TiW$_2$ in Cmmm, neutral tungsten vacancy (site 3 of 3), calculated in a cell of 36 atoms
functional: r²SCAN
mean density of states in a window of roughly ±0.4 eV centred on E$_F$: 0.931 states/eV per atom

PdTa$_2$N$_3$Br$_3$ in Cm, freestanding sheet, 1 ML
functional: DFT-LDA
remark: doubtful
ionization potential: 6.38 eV

calcium acetylide-II in C2/c, (010) face, 4.1-Å-thick slab
functional: GGA-PBEsol
electron affinity (EA): 2.57 eV

hafnium germanate in I4$_1$/a, neutral antisite germanium on the hafnium sublattice, calculated in a cell of 24 atoms
functional: GGA-PBE
theoretical maximum gap around the Fermi energy: 1.810 eV
theoretical energy gap between occupied and unoccupied states: 1.810 eV

CaMg2Bi2 in P-3m1, (11-20) surface, 4.7 Å film
functional: GGA-PBE
surface energy γ: 0.49 J/m²

ScRu2 in P63/mmc, Hf substituting for Sc, 25% Hf
functional: GGA-PBE
a: 5.132 Å
lattice parameter c: 8.616 Å
doped-site bond distance d$_{avg}$, averaged over the 16 nearest neighbours: 3.068 Å
relative change in volume per atom: -0.126 %

TiSn3O8 in C222, neutral Ti-on-Sn antisite (site 1 of 2), 36-atom cell
functional: r2SCANh
theoretical maximum gap around the Fermi energy: 3.822 eV
theoretical energy gap between occupied and unoccupied states: 3.822 eV

LaPt$_2$Si$_2$ in I4/mmm
functional: BLYP
mean density of states in a window of roughly ±0.4 eV centred on E$_F$: 0.589 states/eV per atom

HfSnSe$_4$ in P2/m, freestanding sheet, 2-layer stack
functional: RPBE
vacuum work function: 5.68 eV

RuCo$_3$GeSi$_3$ in R3, palladium on the ruthenium site, site fraction 1/4
functional: GGA-PBE
remark: doubtful
mean density of states in a window of roughly ±0.4 eV centred on E$_F$: 0.472 states/eV per atom
spin polarization P close to the Fermi level: -14.01 %

CoNiAl$_2$ in P4/mmm, (110) face, 6.1-Å-thick slab
functional: GGA-PBE
magnetization M: 0.05 μ_B/atom

Zn$_3$GaBN$_4$ in Cc
functional: GGA-PBEsol
hole effective mass (harmonic mean over directions): 0.944 m_0

InAlPSb in R3m
functional: GGA-PBE
a: 3.805 Å
lattice parameter c: 21.65 Å

indium gallium zinc oxide in R3m, neutral antisite zinc on the indium sublattice, 28-atom supercell, referenced to the pure elements
functional: GGA-PBE
ΔE$_f$: 2.38 eV

ordered InP$_{0.5}$Sb$_{0.5}$, thin film exposing the (11-20) face, ~8 Å thick, indexed on the ordered crystal's axes, outermost P replaced by As
functional: GGA-PBE
mean distance to the closest neighbouring atom: 2.794 Å
z$_{max}$ − z$_{min}$ of the atomic positions: 6.581 Å
nearest-neighbour distance from a substitution site to the rest of the slab: 2.676 Å

HfZrN in Pmn2$_1$, (100) face, 4.9-Å-thick slab
functional: r²SCAN
theoretical bandgap: 0.00 eV

rhombohedral bismuth triselenide in R-3m
functional: PET-MAD-S 1.6+D3(BJ) (machine-learned potential)
c$_{44}$: 19.64 GPa
Poisson's ratio (Hill): 0.263

ordered Cs$_{0.5}$Na$_{0.5}$F in R-3m, (11-20) face, 9.5-Å-thick slab
functional: HSEsol
theoretical minimum vertical band gap: 5.998 eV

niobium(II) oxide in Pm-3m, (110) face, 4.0-Å-thick slab
functional: DFT-LDA
surface energy γ: 3.27 J/m²

HfSn$_2$SSe$_5$ in Cm, freestanding sheet, 1 ML
functional: DFT-LDA
electron affinity (EA): 5.75 eV

Sc$_2$InN$_3$ in Immm
functional: r²SCAN
Hill shear modulus: 132.9 GPa
Young's modulus (Voigt–Reuss–Hill average): 327.2 GPa
Poisson's ratio (Hill): 0.231
polycrystalline P-wave velocity: 8.103 km s⁻¹
shear sound speed (polycrystalline): 4.793 km s⁻¹
elastic Debye temperature θ$_D$: 694.2 K

Hf$_2$TiSe$_6$ in C2/m, freestanding sheet, 1 ML
functional: optB88-vdW
cleavage energy: 0.39 J/m²

nantokite (cuprous chloride), (110) face, 5.6-Å-thick slab
functional: GGA-PBE
theoretical bandgap: 1.77 eV
observed: bulk CuCl (γ, F-43m): band gap = 3.39 eV

MgAg in P3m1, neutral magnesium vacancy (site 1 of 6), supercell of 48 atoms, under magnesium-rich conditions
functional: PET-OMAD-S (machine-learned potential)
ΔE$_f$: 0.95 eV

CsRbH4P2O8 in Pm
functional: GGA-PBE
electron effective mass: 0.50 m_0

hexagonal close-packed iridium, (11-20) face, 8.3-Å-thick slab
functional: revPBE
remark: doubtful: it includes the strain energy of another functional's geometry
surface energy γ: 2.56 J/m²

ordered SnS$_{1.5}$Se$_{0.5}$ in P2$_1$/m, freestanding sheet, 1 ML
functional: r2SCAN+D3(BJ)
E$_f$: -0.47 eV/atom

As2S3 in C2/m
functional: r2SCAN+D3(BJ)
a: 13.35 Å
unit-cell edge length b: 3.553 Å
lattice parameter c: 9.188 Å
β angle of the conventional unit cell: 95.53 °

ordered Al$_{0.25}$In$_{0.75}$ in Pm-3m
functional: revPBE
remark: doubtful: the cell and its end members may not have kept one structure
mixing energy relative to Al and In in the Fm-3m structure: 134.7 meV atom⁻¹

NaFeO2 in C2/m, Pb substituting for Na, 1 in 8
functional: r²SCAN
remark: doubtful: it includes the strain energy of another functional's geometry
substitution energy: 2.92 eV

β-tin(IV) nitride, (0001) face, 8.6-Å-thick slab
functional: GGA-PBEsol
ionization potential: 5.79 eV
observed: Sn3N4 (Fd-3m): ionisation energy = 5.9 eV (film)

HfTiTa4Nb2C8 in P-1
functional: r²SCAN
average volume per atom: 11.2 Å^3/atom